First-principles data

Task: estimate the DFT-PBE result for zinc-blende indium nitride (ε<sub>biax</sub> = -0.8% in the (001) plane).
Answer: calculated band gap 0.00 eV
In experiments on unstrained InN (zincblende, F-43m), the band gap is 0.61 eV (direct).

Q: What does DFT-PBE give for Sb<sub>4</sub>GaVO<sub>10</sub> in Cm (ε<sub>biax</sub> = -0.8% in the (001) plane) (remark: doubtful)?
A: The mean electron mass is 3.37 m_e.

Q: What does DFT (LDA) give for TaNbO<sub>5</sub> in Pm (uniaxial strain ∥ [001]: +1%) (remark: doubtful)?
A: The calculated smallest direct gap is 2.743 eV.

Task: estimate the DFT-PBEsol result for Sc<sub>3</sub>Ga<sub>2</sub>N<sub>5</sub> in I4/mmm.
Answer: density 5.412 g/cm³, mean distance to the nearest neighbour 2.090 Å, lattice constant a 3.137 Å, lattice constant c 21.48 Å and mean distance from the Ga site to its 6 nearest neighbours 2.163 Å

Q: What does DFT-PBE give for Li<sub>2</sub>AgAlN<sub>2</sub> in Pmn2<sub>1</sub> (6 GPa)?
A: The volume is 10.2 Å³/atom.

Q: What does rev-vdW-DF2 give for InGa<sub>3</sub>Se<sub>3</sub>S in P3m1 (+2% biaxial strain in (0001), no Poisson relaxation) (remark: doubtful: the gap is so narrow that the bands may be inverted)?
A: The hole mass (harmonic mean over directions) is 0.206 m_e.

Task: estimate the r²SCAN+D3(BJ) result for matlockite-type BaFCl in P4/nmm (remark: without LO-TO splitting).
Answer: top optical phonon 289 cm-1

Task: estimate the DFT-PBE result for AuCu3-type LaPd<sub>3</sub> (remark: without LO-TO splitting).
Answer: top optical phonon 153 cm-1

Q: What does DFT-PBE give for La<sub>2</sub>V<sub>6</sub>Co<sub>11</sub> in R-3m?
A: The energy of formation is -0.01 eV/atom.

Q: What does PBE+D3(BJ) give for Mo2ReS6 in P3m1 (at 1 GPa)?
A: The density of states within about 0.2 eV of the Fermi level is 0.425 states/eV per atom and the spin polarisation near the Fermi level is 11.31 %.

Q: What does PET-MAD-S 1.6 (machine-learned potential) give for InGa<sub>2</sub>Al<sub>3</sub>P<sub>6</sub> in Cm?
A: The volume is 21.2 Å³/atom.

Q: What does vdW-DF-cx give for Ba<sub>2</sub>SrHf<sub>3</sub>O<sub>9</sub> in Cmmm (5 GPa)?
A: The calculated smallest direct gap is 3.809 eV.

Task: estimate the PET-OMAD-S (machine-learned potential) result for HfPtPd<sub>2</sub>Ge<sub>2</sub> in P2/m.
Answer: volume 15.9 Å³/atom

Q: What does LAK give for rhodochrosite (MnCO3) in R-3c?
A: The net moment is 0.00 μB/atom.

Task: estimate the DFT-PBE result for B20 cobalt monosilicide in P2<sub>1</sub>3 (ε<sub>biax</sub> = +1% in the (001) plane).
Answer: density 6.571 g/cm³, mean distance to the nearest neighbour 2.323 Å, shortest distance from Co to its first shell of neighbours 2.323 Å, longest distance from Co to its first shell of neighbours 2.743 Å and strain normal to the (001) plane -0.759 %
In the lab, unstrained CoSi (cubic, P213) shows a density of 6.6 g/cm³.

Task: estimate the SevenNet-0 (machine-learned potential) result for Ba3Ti2SnO9 in Pmm2 (-0.8% uniaxial strain along [100]).
Answer: volume 13.9 Å³/atom

Task: estimate the DFT (LDA) result for tetragonal barium titanate.
Answer: volume 12.4 Å³/atom
Experimentally, it has a volume of 12.86 Å³/atom (diffraction).

Task: estimate the optB88-vdW result for CaMgSn<sub>2</sub> in P4/mmm.
Answer: energy of formation -0.48 eV/atom

Task: estimate the DFT (LDA) result for SnMgSSe in P-6m2 (4 GPa).
Answer: density of states within about 0.2 eV of the Fermi level 0.325 states/eV per atom

Q: What does DFT-r2SCAN give for Rb4SrMn3F12 in R-3m?
A: The net moment is 0.25 μB/atom.

Q: What does DFT-r2SCAN give for Sr<sub>2</sub>TiLaO<sub>6</sub> in Fm-3m?
A: The volume is 15.3 Å³/atom.

Task: estimate the DFT-r2SCAN result for half-Heusler ScNiBi in F-43m.
Answer: shear modulus (Hill average) 60.61 GPa, Young's modulus (Hill average) 151.0 GPa, elastic constant C11 186.8 GPa, elastic constant C12 54.90 GPa and elastic constant C44 57.30 GPa

Task: estimate the MACE-MPA-0 (machine-learned potential) result for GdAg<sub>3</sub>Si<sub>2</sub> in P6/mmm (remark: without LO-TO splitting).
Answer: top optical phonon 260 cm-1

Q: What does DFT-PBE give for Al<sub>2</sub>SiO<sub>5</sub> in Pnnm (ε<sub>biax</sub> = -0.75% in the (001) plane)?
A: The longest distance from O to its first shell of neighbours is 1.844 Å and the strain normal to the (001) plane is 0.427 %.

Task: estimate the DFT-r2SCAN result for BiVO<sub>3</sub> in R3m.
Answer: density of states within about 0.2 eV of the Fermi level 0.431 states/eV per atom, spin polarisation near the Fermi level 100 % and largest spin moment on one atom 1.505 μB

Q: What does DFT (LDA) give for HfPdNi in Pnma (10 GPa)?
A: The density of states within about 0.4 eV of the Fermi level is 0.651 states/eV per atom.

Task: estimate the PET-MAD-S 1.6 (machine-learned potential) result for Be<sub>3</sub>La<sub>2</sub>P<sub>4</sub> in P-6m2.
Answer: volume 22.3 Å³/atom

Task: estimate the SevenNet-0 (machine-learned potential) result for MoNbTi2O8 in C2/m (-1% biaxial strain in the (010) plane).
Answer: volume 11.5 Å³/atom

Task: estimate the DFT-PBE result for Cd<sub>3</sub>Mg<sub>2</sub>Se<sub>4</sub>Te in Cm (remark: doubtful).
Answer: hole mass (harmonic mean over directions) 0.315 m_e

Q: What does RPBE give for GePbCSn in P3m1 (ε<sub>biax</sub> = -1.5% in the (0001) plane)?
A: The volume is 25.4 Å³/atom.

Q: What does MACE-MPA-0 (machine-learned potential) give for rutile TiO2 in P42/mnm (+4.5% shear strain between [100] and [001])?
A: The energy relative to the unstrained cell is 7.354 meV/atom and the shear stress is 4.902 GPa.

Q: What does DFT-PBE give for copper tungstate in P-1 (remark: doubtful)?
A: The net moment is 0.17 μB/atom.